SnBa2S4 [P2_1/m] by r2SCAN → heat of formation -1.70 eV/atom
GdTaO4 [P2/c] by CHGNet 0.3.0 (machine-learned potential) → lowest zone-center optical phonon frequency (negative if imaginary) 86.93 1/cm
TlMgLiF4 [I4mm] by PBEsol (remark: without LO-TO splitting) → maximum zone-center phonon frequency (no LO-TO splitting) 529 1/cm
GaIn2Cu3O6 [C2/m] by HSE06 → theoretical E_gap 1.83 eV
TiLi2N2 [P-3m1], +1.2% uniaxial strain along [1-100] by PET-MAD-S 1.6+D3(BJ) (machine-learned potential) → strain energy per atom 1.260 meV atom⁻¹, uniaxial stress (tension positive) 3.997 GPa
AlCuTa [I4mm] by PBEsol → atomic volume 14.5 Å³/atom
B19 AuTi martensite, -3% biaxial strain in the (100) plane by LDA → DOS within ~0.2 eV of EF 1.176 states/eV per atom, mean Fermi speed 2.758 10⁵ m/s, largest single-site spin moment (m_max) 0.000 μ_B, strain energy per atom 30.34 meV atom⁻¹, avg. in-plane stress (+ = tension) -10.72 GPa [measured: AuTi (Pmma): ordered moment 0.15 μB (for Ti, at 2 K, by neutron diffraction, on a polycrystal)]
Al2NbCu [P4/mmm] by PBEsol → atomic volume 14.6 Å³/atom
PbCa2Sb2 [Immm] by r2SCAN → atomic volume 30.3 Å³/atom
beta-Mg2Si by r2SCAN → lowest zone-center optical phonon frequency (negative if imaginary) 264.6 1/cm
LiAlTe2 [I4/mcm] by SG4 (remark: doubtful) → direction-averaged optical dielectric constant 10.30, long-wavelength index of refraction (isotropic average) 3.209
Al3BP3As [Pmm2] by PET-OMat-S (machine-learned potential) → heat of formation -0.35 eV/atom
CuSbSe [Pnma] by r2SCAN → heat of formation -0.16 eV/atom
SnTaSe4 [P2/m] by LDA → DOS within ~0.4 eV of EF 0.369 states/eV per atom
ordered AlSb0.75As0.25 [R-3m], at 1.5 GPa by r2SCAN → length of lattice vector a 3.878 Å, unit-cell edge length c 39.95 Å, D_calc 5.249 g/cm^3, mean nearest-neighbour distance 2.751 Å, shortest Al–X distance (X in the first shell) 2.653 Å, d_max from Al to its first coordination shell 2.876 Å
InPdHf2 [P4/mmm] by HISS → atomic volume 19.7 Å³/atom